DFT results

With GGA-PBEsol, we obtain for InAl₂Ru₅ [Cmmm, #65] a V/N of 14.2 Å^3/atom.
Calculations on C₆H₈N₂O₂ [P2₁/c, #14] with r2SCAN+D3(BJ) yield a V/N of 8.4 Å^3/atom. Experimentally, C6H8N2O2 (P21/c) has a volume of 8.64 Å³/atom (173 K, diffraction).
With HSE06 hybrid DFT, we obtain for Co₅B₂ [C2/c, #15] (remark: doubtful) a V/N of 9.9 Å^3/atom.
Calculations on cubic Laves phase Ni₂La with r2SCAN meta-GGA yield a V/N of 16.3 Å^3/atom. When it is measured, the volume is 16.56 Å³/atom (diffraction).
With PET-OMat-S (machine-learned potential), we obtain for MnB₄ [Immm, #71] (+1.2% (100) biaxial strain) a V/N of 7.4 Å^3/atom. Experimentally, unstrained MnB4 (C2/m) has a volume of 7.33 Å³/atom (diffraction).
With r2SCAN meta-GGA, we obtain for Ba2TlNbO6 [Fm-3m] a V/N of 15.0 Å^3/atom.
With r2SCAN meta-GGA, we obtain for RbIBr₂ [R3̄m, #166] (uniaxial strain ∥ [0001]: -1.2%) a V/N of 54.7 Å^3/atom.
Calculations on AtIBr2 [Cmc21] with DFT-LDA yield a V/N of 36.9 Å^3/atom.
Calculations on Co₄V₃TaGe₄ [Pm, #6] with GGA-PBEsol yield a V/N of 12.8 Å^3/atom.
With rev-vdW-DF2, we obtain for MgPbSe₂ [Amm2, #38] a V/N of 26.3 Å^3/atom.
Calculations on hexagonal NiSrO₃ [P6₃/mmc, #194] (pressure: 6 GPa) with PET-OMat-S (machine-learned potential) yield a V/N of 11.5 Å^3/atom.
Calculations on V₂MoGe [Ama2, #40] with r2SCAN meta-GGA yield a V/N of 13.9 Å^3/atom.
With r2SCAN meta-GGA, we obtain for NbAs₂ [C2/m, #12] (+2.4% (001) biaxial strain) a V/N of 18.8 Å^3/atom. In experiments on unstrained NbAs2 (C2/m), the volume is 18.01 Å³/atom (295 K, diffraction).
With GGA-PBEsol, we obtain for MnP [Pnma, #62] a V/N of 11.5 Å^3/atom. Measurements on MnP (Pnma) find a volume of 12.34 Å³/atom (diffraction).
Calculations on lithium niobite (NbLiO₂) (uniaxial strain ∥ [112̄0]: -1.2%) with HSE06 hybrid DFT yield a V/N of 9.3 Å^3/atom. When unstrained NbLiO2 (P63/mmc) is measured, the volume is 9.66 Å³/atom (diffraction).
Calculations on Y2Se3 [P-3m1] with CHGNet 0.3.0 (machine-learned potential) yield a V/N of 26.6 Å^3/atom.
Calculations on tetragonal LaVO4 [I41/amd] (-2% uniaxial strain along [100]) with r2SCAN meta-GGA yield a V/N of 15.0 Å^3/atom. Measurements on unstrained LaVO4 (P21/c) find a volume of 13.91 Å³/atom (diffraction).
With LDA+U, we obtain for Ti₃SbO₂ [P3̄m1, #164] a V/N of 12.4 Å^3/atom.
Calculations on CsY2H7 [Cmmm] with GGA-PBEsol yield a V/N of 16.4 Å^3/atom.
With rVV10, we obtain for C6H4BrNO [P21] (at 1 GPa) a V/N of 10.9 Å^3/atom. Experimentally, C6H4BrNO (P21) at ambient pressure has a volume of 11.84 Å³/atom (100 K, diffraction).
With MACE-MPA-0 (machine-learned potential), we obtain for 1T-PdSe₂ a V/N of 20.4 Å^3/atom. When PdSe2 (Pbca) is measured, the volume is 21.20 Å³/atom (diffraction).
With MACE-MPA-0 (machine-learned potential), we obtain for AlB2-type TaB₂ [P6/mmm, #191] (+3% (101̄0) biaxial strain) a V/N of 9.7 Å^3/atom. Experiment gives unstrained TaB2 (P6/mmm) a volume of 8.93 Å³/atom (diffraction).
With r2SCAN meta-GGA, we obtain for CuTlThSe₃ [Cmcm, #63] a V/N of 27.8 Å^3/atom. Measurements on it find a volume of 26.79 Å³/atom (100 K, diffraction).
With r2SCAN meta-GGA, we obtain for HfMoNiGa5 [Pmm2] a V/N of 15.3 Å^3/atom.